crystal & space group & system & method & remark & Debye temperature derived from elastic moduli [K] & experimental value \\
\hline
MnCr2Co5 & No. 65 & - & DFT (r2SCAN) & - & 665.7 & - \\
TaCoNi2 & No. 59 & - & SevenNet-l3i5 (machine-learned potential) & - & 318.3 & - \\
InGa6P4Sb3 & No. 8 & - & PET-OMat-S (machine-learned potential) & - & 296.2 & - \\
Ba4CuAgSi6 & Fmm2 & - & DFT (PBEsol) & - & 321.6 & - \\
Mg5Pt6Al & No. 71 & - & DFT (PBEsol) & - & 331.5 & - \\
GeSi5C6 & No. 115 & - & GFN1-xTB (tight binding) & - & 906.7 & - \\
SrAgAs & No. 71 & - & DFT (PBEsol) & - & 255.7 & SrAgAs (P63/mmc): Debye temperature = 220 K (single crystal, calorimetric, low-temperature Cp/T fit with T^3 and T^5 terms) \\
Sr2CrNbO6 & C2/m & spins ferromagnetic & DFT (PBEsol) & - & 469.8 & - \\
La2Zn2Cu & No. 12 & - & DFT (r2SCAN) & - & 183.9 & - \\
CdTaNi2 & P4/mmm & - & hybrid DFT (HSE06) & - & 321.4 & - \\
ordered Mg0.5Hg0.5S & No. 156 & - & DFT (PBEsol) & - & 208.8 & - \\
In2Zr2Se3S3 & Pm & - & DFT (PBEsol) & - & 221.2 & - \\
ZrGaAl2 & No. 123 & - & DFT (PBEsol) & - & 426.5 & - \\
Zr2MnZn & No. 123 & - & hybrid DFT (HSE06) & - & 394.6 & - \\
BaCa3O4 & Cmmm & - & DFT (r2SCAN) & - & 498.9 & - \\
In6AlAs2Sb5 & Cm & - & SevenNet-0 (machine-learned potential) & - & 167.4 & - \\
PtZn7Ni & Fmm2 & - & DFT (PBEsol) & - & 282.6 & - \\
ordered Ge0.2Si0.8C & No. 8 & - & PET-OMat-S (machine-learned potential) & - & 1004 & - \\
BaCa2Sn & No. 63 & - & DFT (PBEsol) & - & 183.2 & - \\
SnB2O3F2 & No. 157 & - & DFT (PBEsol) & - & 491.3 & - \\
SrCa2YTe4 & No. 10 & - & DFT (r2SCAN) & - & 244.4 & - \\
V5Al & C2/m & - & DFT (PBEsol) & - & 414.1 & - \\
ScSb2O4Cl & No. 123 & - & DFT (PBEsol) & - & 415.7 & - \\
W2CrMn & No. 225 & - & SOGGA11 & doubtful & 376.4 & - \\